Compound  Symmetry  Theory  Remark  Result  experiment
Ba2VO4  P21/c  r2SCAN+U  the magnetic order is undecided  maximum on-site magnetic moment 0.69 Bohr magnetons; saturation magnetisation μ_0M_s 0.10 T; magnetic energy difference ΔE = E_other − E_FM (lowest-energy other order) 0.0 meV per magnetic atom  -
CaFeSi2O6  C2/c  r2SCAN+U+rVV10  -  maximum on-site magnetic moment 3.48 Bohr magnetons; saturation magnetisation μ_0M_s 0.00 T; magnetic energy difference ΔE = E_other − E_FM (lowest-energy other order) -2 meV per magnetic atom  -
Mn2FeSn3  Cmmm  r2SCAN meta-GGA  -  maximum on-site magnetic moment 3.33 Bohr magnetons; saturation magnetisation μ_0M_s 0.00 T; unsigned degree of spin polarisation at E_F 0.00 %; magnetic energy difference ΔE = E_other − E_FM (lowest-energy other order) -7 meV per magnetic atom  -
Mo₂GdSiC  Cmcm  r2SCAN meta-GGA  -  maximum on-site magnetic moment 7.00 Bohr magnetons; saturation magnetisation μ_0M_s 0.00 T; unsigned degree of spin polarisation at E_F 0.00 %; magnetic energy difference ΔE = E_other − E_FM (lowest-energy other order) -6 meV per magnetic atom  -
yttrium nitride (Y₅N)  R3̄m  r2SCAN meta-GGA  -  maximum on-site magnetic moment 0.19 Bohr magnetons; saturation magnetisation μ_0M_s 0.04 T; unsigned degree of spin polarisation at E_F 28 %; magnetic energy difference ΔE = E_other − E_FM (lowest-energy other order) -39 meV per magnetic atom  -
MnAl3  I4/mmm  r2SCAN meta-GGA  -  maximum on-site magnetic moment 2.91 Bohr magnetons; saturation magnetisation μ_0M_s 0.00 T; unsigned degree of spin polarisation at E_F 0.00 %; magnetic energy difference ΔE = E_other − E_FM (lowest-energy other order) -41 meV per magnetic atom  -
scandium oxide (Sc₂O)  P3̄m1  r2SCAN meta-GGA  -  maximum on-site magnetic moment 0.27 Bohr magnetons; saturation magnetisation μ_0M_s 0.00 T; unsigned degree of spin polarisation at E_F 0.00 %; magnetic energy difference ΔE = E_other − E_FM (lowest-energy other order) -40 meV per magnetic atom  -
Gd2Ru3Al  P63/mmc  r2SCAN meta-GGA  -  maximum on-site magnetic moment 7.25 Bohr magnetons; saturation magnetisation μ_0M_s 1.31 T; unsigned degree of spin polarisation at E_F 8 %; magnetic energy difference ΔE = E_other − E_FM (lowest-energy other order) -55 meV per magnetic atom  -
nickel chromium telluride (NiCr₂Te₄)  Fd3̄m  r2SCAN meta-GGA  -  maximum on-site magnetic moment 3.11 Bohr magnetons; saturation magnetisation μ_0M_s 0.34 T; unsigned degree of spin polarisation at E_F 51 %; magnetic energy difference ΔE = E_other − E_FM (lowest-energy other order) 15 meV per magnetic atom  -
Mn7F16  R-3  r2SCAN+U  -  maximum on-site magnetic moment 4.16 Bohr magnetons; saturation magnetisation μ_0M_s 0.00 T; magnetic energy difference ΔE = E_other − E_FM (lowest-energy other order) -3 meV per magnetic atom  -
Ca₂CuP₂O₈  C2/m  r2SCAN+U  -  maximum on-site magnetic moment 0.72 Bohr magnetons; saturation magnetisation μ_0M_s 0.00 T; magnetic energy difference ΔE = E_other − E_FM (lowest-energy other order) -11 meV per magnetic atom  -
silver ruthenium oxide (AgRuO₄)  I4₁/a  r2SCAN meta-GGA  -  maximum on-site magnetic moment 0.26 Bohr magnetons; saturation magnetisation μ_0M_s 0.00 T; unsigned degree of spin polarisation at E_F 0.00 %; magnetic energy difference ΔE = E_other − E_FM (lowest-energy other order) -6 meV per magnetic atom  -
neptunium antimonide (NpSb)  P4/mmm  r2SCAN meta-GGA  -  maximum on-site magnetic moment 4.08 Bohr magnetons; saturation magnetisation μ_0M_s 0.92 T; unsigned degree of spin polarisation at E_F 63 %  NpSb (Fm-3m): ordered moment 2.5 μB (polycrystal, for Np)
strontium copper oxide (Sr₂Cu₃O₅)  Cmmm  r2SCAN meta-GGA  -  maximum on-site magnetic moment 0.50 Bohr magnetons; saturation magnetisation μ_0M_s 0.00 T  -
Ba3MgIr2O9  P63/mmc  r2SCAN meta-GGA  the magnetic order is undecided  maximum on-site magnetic moment 0.79 Bohr magnetons; saturation magnetisation μ_0M_s 0.23 T; unsigned degree of spin polarisation at E_F 99 %  -
zinc vanadium oxide (Zn₂VO₄)  P4₁22  r2SCAN meta-GGA  the magnetic order is undecided  maximum on-site magnetic moment 0.80 Bohr magnetons; saturation magnetisation μ_0M_s 0.16 T; magnetic energy difference ΔE = E_other − E_FM (lowest-energy other order) 1 meV per magnetic atom  -
Y₁₂Co₆Cu intermetallic  Im3̄  r2SCAN meta-GGA  -  maximum on-site magnetic moment 0.91 Bohr magnetons; saturation magnetisation μ_0M_s 0.07 T; unsigned degree of spin polarisation at E_F 1 %; magnetic energy difference ΔE = E_other − E_FM (lowest-energy other order) 5 meV per magnetic atom  -
IrRuDyBa₃O₉  P6₃mc  r2SCAN meta-GGA  4f moments left out  maximum on-site magnetic moment 1.12 Bohr magnetons; saturation magnetisation μ_0M_s 0.00 T; magnetic energy difference ΔE = E_other − E_FM (lowest-energy other order) -17 meV per magnetic atom  -
MnNi2  Immm  r2SCAN meta-GGA  the magnetic order is undecided  maximum on-site magnetic moment 3.50 Bohr magnetons; saturation magnetisation μ_0M_s 0.00 T; unsigned degree of spin polarisation at E_F 0.00 %  -
barium tin antimonide (Ba₄SnSb)  I4₁/amd  r2SCAN meta-GGA  -  maximum on-site magnetic moment 0.05 Bohr magnetons; saturation magnetisation μ_0M_s 0.04 T; unsigned degree of spin polarisation at E_F 44 %  -
copper manganese tantalum sulfide (Cu₆MnTaS₈)  F4̄3m  r2SCAN meta-GGA  -  maximum on-site magnetic moment 2.25 Bohr magnetons; saturation magnetisation μ_0M_s 0.00 T; magnetic energy difference ΔE = E_other − E_FM (lowest-energy other order) -6 meV per magnetic atom  -
scandium silicide (Sc₂Si)  Pnma  r2SCAN meta-GGA  -  maximum on-site magnetic moment 0.49 Bohr magnetons; saturation magnetisation μ_0M_s 0.35 T; unsigned degree of spin polarisation at E_F 13 %; magnetic energy difference ΔE = E_other − E_FM (lowest-energy other order) 27 meV per magnetic atom  -
Co7Ge  Cmmm  r2SCAN meta-GGA  -  maximum on-site magnetic moment 1.87 Bohr magnetons; saturation magnetisation μ_0M_s 1.58 T; unsigned degree of spin polarisation at E_F 49 %; magnetic energy difference ΔE = E_other − E_FM (lowest-energy other order) 145 meV per magnetic atom  -
RuMgLaSrO₆  P2₁  r2SCAN meta-GGA  -  maximum on-site magnetic moment 1.52 Bohr magnetons; saturation magnetisation μ_0M_s 0.00 T; magnetic energy difference ΔE = E_other − E_FM (lowest-energy other order) -31 meV per magnetic atom  -